First-principles data

NaLiAgAs (F4̄3m) by LDA -> volume 16.5 Å³ per atom
LiPF₆ (Fm3̄m) by vdW-DF3-opt1 -> volume 12.0 Å³ per atom
Ca₂InCuP₂ (P6̄m2) by r2SCAN -> volume 21.6 Å³ per atom
Sn2Ge3C (Imm2) by r2SCAN -> volume 22.2 Å³ per atom
Li₂O (P4₂/mnm) by MACE-MPA-0 (machine-learned potential) -> volume 9.8 Å³ per atom [measured: Li2O (Fm-3m): volume 8.23 Å³/atom (diffraction)]
AgCd₂AlS₄ (I4̄2m) by r²SCAN+rVV10+SOC -> volume 22.9 Å³ per atom
MgPd₃Ni₂ (P3̄m1) by r2SCAN -> volume 13.8 Å³ per atom
In₄AsPSb₂ (I4̄), uniaxial [001] strain of -1% by MACE-MPA-0+D3(BJ) (machine-learned potential) -> volume 30.5 Å³ per atom
InAsS (P2₁/m) by LDA -> volume 20.7 Å³ per atom
ZrPd₂Zn₃ (P4mm) by MACE-MPA-0 (machine-learned potential) -> volume 15.9 Å³ per atom
TiAs (P6̄m2) by LAK -> volume 18.1 Å³ per atom
OsPd₅ (Cmmm) by HSE06 -> volume 14.6 Å³ per atom
Sc₃GaN₄ (Cmmm) by PBEsol -> volume 10.8 Å³ per atom
TaNb3PN3 (Cm) by HSE06 -> volume 11.9 Å³ per atom
Y₂CoRu₃P₄ (C222) by HSE06 -> volume 14.8 Å³ per atom
La₂Co₂AlSi (P4mm) by r2SCAN -> volume 20.7 Å³ per atom